At the PBEsol level, Ca4Ag4Bi3Sb in I4mm shows a volume per atom of 25.6 Å³/atom. According to HISS, CoPd2PtSe6 in R-3 has a density of states N(E) averaged over approximately E_F ± 0.2 eV of 0.343 states/eV per atom. According to PBEsol, Zr2GeSb3 in P-4m2 has a C33 of 207.6 GPa, a C44 of 49.52 GPa, a Poisson's ratio (Voigt–Reuss–Hill average) of 0.248, a longitudinal wave speed c_L in a polycrystal of 4.839 km s⁻¹, an aggregate shear-wave velocity V_S of 2.803 km s⁻¹ and a θ_D^el of 330.6 K. At the PBEsol level, Zn5SeTe4 in I-4 shows an electron effective mass m* of 0.08 mₑ. According to r2SCAN, Lu2ScAlO6 in C2/m (uniaxial strain ∥ [010]: +1.5%) has an electron effective mass m* of 0.61 mₑ. At the AM05 level, MgHg2Pb2Te5 in Imm2 shows a directionally averaged hole effective mass (harmonic mean) of 0.598 mₑ. According to LDA, FePd7 in Fm-3m ((110) biaxial strain, ε = +0.75%) has a density of states N(E) averaged over approximately E_F ± 0.2 eV of 1.347 states/eV per atom, an electron spin polarization in an energy window around E_F of -27.13 %, a highest spin magnetic moment among all atomic sites of 3.288 Bohr magnetons, an E_MAE (easy axis > 0) of -0.002 meV/atom, a magnetocrystalline anisotropy energy density (positive for an easy axis) of -0.022 MJ/m³ and an orbital moment m_orb of the most strongly magnetic element of 0.073 Bohr magnetons. According to HSE06, SrCu2GeSb2 in P-3m1 ((0001) biaxial strain, ε = -2%) has a strain energy of 7.076 meV/atom and a mean in-plane stress σ_∥ (positive = tensile) of -2.397 GPa. According to LMBJ, CaMg5As4 in P-3m1 (+2% biaxial strain in the (0001) plane, other dimensions held) has an electron effective mass m* of 0.43 mₑ. At the PET-MAD-S 1.6+D3(BJ) (machine-learned potential) level, C6H6IN in P21/m shows a volume per atom of 11.7 Å³/atom. According to HSE03+SOC, C8H9ClN2O3 in P-1 (remark: doubtful) has a directionally averaged hole effective mass (harmonic mean) of 4.154 mₑ. According to HSE06, low cristobalite (SiO2) (strained +1.5% in shear between [001] and [110]) has an electron effective mass m* of 0.55 mₑ. Experiment gives SiO2 (amorphous) an electron mass of 0.5 m_e (film, tunnelling effective mass, thermally grown thin oxide, Fowler-Nordheim tunnelling). At the MACE-MPA-0 (machine-learned potential) level, MnNiF6 in R-3 shows a volume per atom of 12.2 Å³/atom. At the OFR2 level, HfTi2Ga4 in Immm (at p = 4 GPa) shows a density of states N(E) averaged over approximately E_F ± 0.2 eV of 0.454 states/eV per atom. According to v2-sregTM, Ni5Cu2Sn in I4/mmm has a density of states N(E) averaged over approximately E_F ± 0.2 eV of 0.934 states/eV per atom. At the PBEsol level, BiVF6 in R-3 (remark: doubtful: two programs disagree under PBEsol) shows a volume per atom of 15.8 Å³/atom. According to r2SCAN, In5GaAlP7 in R3m (+2.4% biaxial strain in the (0001) plane, other dimensions held) has a directionally averaged hole effective mass (harmonic mean) of 0.205 mₑ, a strain energy of 14.66 meV/atom and a mean in-plane stress σ_∥ (positive = tensile) of 3.844 GPa. At the r2SCAN+rVV10 level, Ti3V2N4 in C2/m shows a density of states N(E) averaged over approximately E_F ± 0.2 eV of 0.273 states/eV per atom. According to PBEsol, KSrCO3F in P-6m2 (-3% biaxial strain in the (0001) plane, other dimensions held) has a lowest zone-centre optic mode frequency (negative when imaginary) of 69.78 cm⁻¹, an ε_∞ (isotropic average) of 2.429, a directionally averaged long-wavelength refractive index of 1.559 and a n_e − n_o of -0.125. In experiments on unstrained KSrCO3F (P-6m2), the size of the birefringence is 0.1117 (at 532 nm, refractive indices measured at five wavelengths). According to PBEsol, In6PAs5 in R3 has a volume per atom of 27.7 Å³/atom. According to GW (G0W0 from HSE06), C6H3I2NSe3 in P-1 has a calculated band-gap energy of 1.85 eV. According to HSE06, Ag4InGa in Cmcm (-0.5% biaxial strain in the (100) plane) has a calculated band-gap energy of 0.00 eV. According to r2SCAN, AgCu2 in Cmcm (strained +3% in shear between [100] and [010]) has an average distance from each atom to its closest neighbor of 2.504 Å, a minimum first-shell coordination distance d_min of Cu of 2.461 Å and a longest Cu–X distance (X = first-shell neighbor) of 3.126 Å. According to SevenNet-0 (machine-learned potential), Ag3HfF7 in Cm (uniaxial strain ∥ [100]: +1.2%) has a volume per atom of 15.7 Å³/atom.